Computed values

Formula, Symmetry, Case, Method, Remark, Result, experiment
orthorhombic Sb₂Se₃, Pnma, -, r2SCAN+D3(BJ), -, calculated band gap 1.09 eV, band gap = 1.2 eV (300 K)
zinc-blende VN, F-43m, -, DFT-PBEsol, not the ground state, net magnetization 0.07 μB per atom, -
orthorhombic SiS₂, Ibam, -1.5% uniaxial strain along [010], PBE+D3(BJ), -, hole effective mass mh* harmonically averaged over directions 1.512 m₀; elastic strain energy 0.109 meV atom⁻¹; stress along the uniaxial loading direction (positive for tension) -0.085 GPa, -
AlB3P4, P-6m2, -, PBE+D3(BJ), doubtful, lattice constant c 13.89 Å, -
Ag3Mo, Fm-3m, -, LDA (VWN), not the ground state, calculated band gap 0.00 eV, -
VNbC2, P-6m2, -, DFT-PBE, without LO-TO splitting, ω_max(Γ) 665 1/cm, -
glaserite K₃NaS₂O₈, -, -, LAK, -, atomic volume 14.1 Å3/atom, volume = 14.59 Å³/atom (diffraction)
RuCu₃, P4/mmm, +1.5% shear strain between [110] and [001], PET-OMAD-S (machine-learned potential), -, elastic strain energy 0.792 meV atom⁻¹; τ_shear 1.411 GPa, -
Ag₆ZnAl, P4/mmm, -, DFT (LDA), doubtful: it includes the strain energy of another functional's geometry, E_form -0.03 eV/atom, -
3R-MoS₂, R3m, -, DFT (LDA), -, atomic volume 16.8 Å3/atom, volume = 17.73 Å³/atom (diffraction)
Hf₂PtNiGe₂, P-4m2, -, DFT-PBEsol, -, atomic volume 17.7 Å3/atom, -
Y2ScAlO6, R-3, -, MACE-MPA-0 (machine-learned potential), without LO-TO splitting, ω_max(Γ) 679 1/cm, -